Calculated properties

r²SCAN run on HfPtSi2 [Pmc21], -2.4% biaxial strain in the (010) plane finished: average DOS within approximately ±0.2 eV of the Fermi level = 0.443 states/eV per atom, elastic strain energy = 10.11 meV atom⁻¹, ⟨σ_∥⟩ (tension positive) = -3.927 GPa
GFN1-xTB (tight binding) run on SiC [P3m1], +3% biaxial strain in the (10-10) plane finished: electron effective mass m* = 0.64 m0; vs experimental value: unstrained SiC (phase not stated): electron mass 0.6 m_e (mean value)
PBE+SOC run on SiSn [#44] finished: theoretical band gap = 0.00 eV
SevenNet-l3i5 (machine-learned potential) run on zinc-blende GaSb [F-43m] finished: G_Hill = 16.98 GPa, E_Hill = 41.40 GPa, elastic modulus C11 = 41.31 GPa, elastic modulus C12 = 16.16 GPa, elastic modulus C44 = 20.77 GPa, Poisson's ratio (Hill) = 0.219; vs experimental value: shear modulus 34.2 GPa (isotropic average of measured elastic constants), Young's modulus 88 GPa (zincblende, isotropic polycrystal average), C11 88.49 GPa, C12 40.3 GPa (at 298 K, from ultrasonic wave velocities), C44 43.2 GPa (ZnS type, single crystal, adiabatic), Poisson's ratio 0.3 (sphalerite)
PBEsol run on GaScN2 [#187], at the lattice parameters of GaAlN2 finished: theoretical minimum direct energy gap = 1.671 eV
PBEsol run on strontium stannate [#74], ε_biax = -4.5% in the (001) plane, all other strains zero finished: elastic strain energy = 65.84 meV atom⁻¹, ⟨σ_∥⟩ (tension positive) = -19.10 GPa
PBEsol run on TiNbRu2 [#123] (remark: without LO-TO splitting) finished: maximum zone-center phonon frequency (no LO-TO splitting) = 298 cm-1
PBE run on InGa5PAs5 [#8], (010) in-plane biaxial strain of -1.5% finished: a-axis length = 14.95 Å, unit-cell edge length b = 4.109 Å, length of lattice vector c = 9.600 Å, volumetric mass density = 5.088 g/cc, average distance from each atom to its closest neighbor = 2.450 Å, shortest P–X distance (X in the first shell) = 2.379 Å